compound, symmetry, system, measured, method, atomic volume [Å3/atom]
cubic CaGeO3 perovskite, -, -, CaGeO3 (Pnma): volume = 10.32 Å³/atom (diffraction), HISS, 10.2
Bi2Ag2Sr2Se3S3, "P-1, #2", "SL with (m, n) = (2, 2)", -, SevenNet-0+D3(BJ) (machine-learned potential), 25.1
ZnMgSe2, "P-421m, #113", "SL with (m, n) = (2, 2)", -, DFT-HSE06, 25.8
WMo, "P4/mmm, #123", "SL with (m, n) = (3, 3)", -, DFT-r2SCAN, 15.8
GaNbTaC, "Pc, #7", "SL with (m, n) = (2, 2)", -, DFT-r2SCAN, 14.3
SnNi6Sb, "P-6m2, #187", "SL with (m, n) = (1, 1)", -, PET-OMat-S (machine-learned potential), 12.9
GaInCu2Ag2Sc2, "P-4m2, #115", "SL with (m, n) = (2, 2)", -, PET-MAD-S 1.6 (machine-learned potential), 16.9
IrRu2Zr3, "P4/mmm, #123", -, -, SevenNet-0 (machine-learned potential), 17.9